When the gallium titanium oxide Ga₂TiO₅ [Cmcm, No. 63] is calculated with DFT (r2SCAN), the high-frequency dielectric constant is 4.39, the lattice contribution to the static dielectric constant is 23.6, the refr. index is 2.09, the linear birefringence is 0.084, the reflectance in the transparent region below the gap is 0.125 and the αel is 11.2 Å³ per formula unit.
We ran DFT (r2SCAN) on lithium orthothioborate (Li₃BS₃) [Pnma, No. 62] and found that its high-frequency dielectric constant is 3.57, its lattice contribution to the static dielectric constant is 2.99, its refr. index is 1.89, its linear birefringence is 0.219, its reflectance in the transparent region below the gap is 0.095 and its αel is 13.9 Å³ per formula unit.
We ran hybrid DFT (HSE06) on Sm₄N₂S₃ [C2/m, No. 12] and found that its high-frequency dielectric constant is 5.76, its refr. index is 2.40, its linear birefringence is 0.075, its reflectance in the transparent region below the gap is 0.170 and its αel is 30.1 Å³ per formula unit.
When spinel mercury chromium sulfide is calculated with r²SCAN and HSE06, the high-frequency dielectric constant is 8.37, the lattice contribution to the static dielectric constant is 4.19, the refr. index is 2.89, the linear birefringence is 0.000, the reflectance in the transparent region below the gap is 0.236 and the αel is 23.1 Å³ per formula unit. When it is measured, the electronic permittivity is 7 (normal cubic spinel, ceramic, 300 K, far-infrared reflectivity fit).
When Tl₅Nb₂S₄Cl₉ [Immm, No. 71] is calculated with r²SCAN and r²SCAN+rVV10 (remark: has imaginary modes), the high-frequency dielectric constant is 4.77, the refr. index is 2.18, the linear birefringence is 0.119, the reflectance in the transparent region below the gap is 0.138, the αel is 68.1 Å³ per formula unit and the highest polar longitudinal optical phonon frequency is 585 cm-1.
We ran hybrid DFT (HSE06) on RhBO₃ [R3̄c, No. 167] and found that its high-frequency dielectric constant is 5.30, its refr. index is 2.30, its linear birefringence is 0.100, its reflectance in the transparent region below the gap is 0.156 and its αel is 6.34 Å³ per formula unit.
We ran hybrid DFT (HSE06) on BaMn(PO₄)F₂ [P2₁/c, No. 14] and found that its high-frequency dielectric constant is 3.01, its refr. index is 1.73, its linear birefringence is 0.161, its reflectance in the transparent region below the gap is 0.072 and its αel is 11.3 Å³ per formula unit.
We ran r²SCAN and HSE06 on K2Sm2IrO7 [R-3c] and found that its high-frequency dielectric constant is 4.54, its lattice contribution to the static dielectric constant is 9.52, its refr. index is 2.13, its linear birefringence is 0.146, its reflectance in the transparent region below the gap is 0.131 and its αel is 22.4 Å³ per formula unit.